| Crystal | Space group | Functional | Spin-only saturation magnetization μ₀M_s [T] | measured |
|---|---|---|---|---|
| tetragonal MnCoGa2 | P4/mmm | r²SCAN with spin–orbit coupling | 0.59 | MnCoGa2 (Fm-3m): saturation moment per atom = 0.335 μB (5 K, magnetometry) |